Computed values

Compound & Space group & System & Method & Result & experiment \\
\hline
ZrO2 & Pca2_1 & +3% (010) biaxial strain & AM05 & calculated band-gap energy 3.85 eV & unstrained ZrO2 (phase not stated): band gap 5.8 eV (indirect) \\
YTiH6 & Fm-3m & - & revTPSS & DOS within ~0.2 eV of EF 0.662 states/eV per atom; spin polarization P close to the Fermi level 99.12 %; maximum site-projected spin moment 0.697 Bohr magnetons & - \\
C4H5BrClN3 & P-1 & +3% biaxial strain in the (001) plane & HSE06+D3 & calculated band-gap energy 3.64 eV & - \\
Cu7Cd & Fm-3m & at 10 GPa & optB88-vdW & DOS within ~0.2 eV of EF 0.301 states/eV per atom & - \\
LiGaSe2 & P4/nmm & Pccm ordered phase, 0% dissimilar pairs & rev-vdW-DF2 & V/N 19.9 A^3/atom & LiGaSe2 (Pna21): volume 22.98 Å³/atom (diffraction) \\
Hf3TiS5Se3 & P3m1 & - & TM & DOS within ~0.4 eV of EF 0.141 states/eV per atom & - \\
HfSc3Zn8 & P3m1 & - & PBEsol & V/N 16.1 A^3/atom & - \\
SnPbTi2O6 & Amm2 & - & r2SCAN & calculated band-gap energy 1.85 eV & - \\
Au4MnTe4 & I-42m & - & r2SCAN & V/N 27.6 A^3/atom & - \\
In3Ga2N4As & I-4m2 & - & PBEsol & calculated band-gap energy 0.00 eV & - \\
CoMgIn3 & Pm-3m & - & LDA & DOS within ~0.2 eV of EF 0.540 states/eV per atom & - \\
Ca2HfGeO6 & I4/m & - & optB88-vdW & V/N 11.9 A^3/atom & - \\
Rn & Fm-3m & - & HSE12+SOC & strong-absorption onset (α = 10 μm⁻¹) 6.066 eV; reflectance R at λ = 589 nm 6.183 %; refractive index at 589 nm 1.662; optical extinction coefficient at a wavelength of 589 nm 0.000; refractive index at 193 nm 2.103; optical extinction coefficient at a wavelength of 193 nm 0.198 & - \\
Na2MnTeO6 & R3 & spins alternating (0001) planes & r2SCAN & V/N 11.9 A^3/atom & - \\
SbGa3Se4Te2 & Cm & uniaxial strain ε = +1.6% along [100] & HSE06 & calculated band-gap energy 1.41 eV & - \\
PbZn4S2Te3 & Cm & - & HSE06 & V/N 27.7 A^3/atom & - \\